rhombohedral Cs3Li3Bi2 [R-3m, no. 166] was studied in WC, where its electron effective mass equals 0.14 electron masses.

monoclinic BaTaNbO6 [Cm, no. 8] (-0.75% uniaxial strain along [001]) was studied in HSE, where its computed smallest direct gap equals 5.280 eV.

Within PET-OMAD-S (machine-learned potential), rhombohedral BaCaAuGa [R3m, no. 160] (remark: without LO-TO splitting) is found to have a highest zone-center phonon of 181 cm⁻¹.

cubic NiAlSb [F-43m, no. 216] was studied in optPBE-vdW, where its density of states within about 0.2 eV of the Fermi level equals 0.305 states/eV per atom and its mean Fermi velocity equals 7.183 10⁵ m/s.

monoclinic MgSbO2F [P21/m, no. 11] (+2% uniaxial strain along [001]) was studied in rVV10 (remark: without LO-TO splitting), where its highest zone-center phonon equals 632 cm⁻¹.

tetragonal TiMoCu [P4/nmm, no. 129] was studied in PET-MAD-S 1.6 (machine-learned potential) (remark: without LO-TO splitting), where its highest zone-center phonon equals 264 cm⁻¹.

Within r²SCAN, In6PAs5 [P3m1] is found to have a lowest optical phonon at the zone centre (negative if imaginary) of 29.01 cm⁻¹, a mean lattice thermal conductivity at 300 K of 23.80 W/(m K), a lattice thermal conductivity across the c axis at 300 K of 25.41 W/(m K) and a mean lattice thermal conductivity at 300 K with a single isotope of each element of 23.84 W/(m K).

orthorhombic Ag4Al [Immm, no. 71] was studied in SevenNet-l3i5 (machine-learned potential), where its lowest optical phonon at the zone centre (negative if imaginary) equals 46.09 cm⁻¹.

Within r²SCAN, AlB2N3 [P3m1] (remark: without LO-TO splitting) is found to have a highest zone-center phonon of 1176 cm⁻¹.

2H-silicon carbide (+2.4% shear strain between [11-20] and [1-100]) was studied in r²SCAN, where its lowest optical phonon at the zone centre (negative if imaginary) equals 269.6 cm⁻¹.

CsCl-type VRu was studied in DFT-LDA (remark: without LO-TO splitting), where its highest zone-center phonon equals 81 cm⁻¹.

In2Ti2O7 [C2/m] (-2% biaxial strain in the (001) plane) was studied in GGA-PBEsol, where its volume equals 13.4 Å³ per atom.

Within GW (G₀W₀@r2SCAN), hexagonal gallium(II) telluride is found to have a computed band gap of 1.33 eV. Experimentally, GaTe (P63/mmc) has a smallest direct gap of 1.45 eV (film, optical transmission).

Within HSE, fluorite-type PtSn2 (+1.2% biaxial strain in the (110) plane) is found to have a volume of 22.8 Å³ per atom. Experiment gives unstrained PtSn2 (Fm-3m) a volume of 22.25 Å³/atom (diffraction).

Within PET-OMAD-S (machine-learned potential), rhombohedral Sr2AsBr [R-3m, no. 166] is found to have a formation energy of -1.65 eV per atom.

MgZnAl [F-43m] was studied in GGA-PBEsol, where its elastic Debye temperature equals 392.2 K.

CdI2-type silicon disulfide (at 4.5 GPa) was studied in LDA (VWN), where its computed smallest direct gap equals 1.859 eV.

Within PET-OMAD-S (machine-learned potential), rhombohedral Nb3Ta2Mo2 [R-3m, no. 166] is found to have a bulk modulus of 183 GPa.

orthorhombic Cs2CaClI3 [Immm, no. 71] was studied in GGA-PBEsol, where its shear modulus (Hill average) equals 5.78 GPa, its Young's modulus (Hill average) equals 15.30 GPa, its Poisson's ratio (Hill average) equals 0.325, its longitudinal speed of sound in a polycrystal equals 2.400 km/s, its transverse speed of sound in a polycrystal equals 1.224 km/s and its elastic Debye temperature equals 115.3 K.

Within HSE, AgIn2AsS2 [I-4m2] (at 2 GPa) is found to have a volume of 25.2 Å³ per atom.

delta-WN [P-6m2] was studied in HSE, where its lowest optical phonon at the zone centre (negative if imaginary) equals 488.5 cm⁻¹.

orthorhombic Mg4Al [Immm, no. 71] was studied in GGA-PBEsol, where its elastic Debye temperature equals 424.4 K.

LaAgTe2 [P-421m] was studied in r²SCAN (remark: doubtful: it includes the strain energy of another functional's geometry), where its formation energy equals -1.17 eV per atom.

Within r²SCAN, In2Al5As4Sb3 [R3m] (on the lattice of Ga2Al5As4Sb3) is found to have a computed smallest direct gap of 0.273 eV.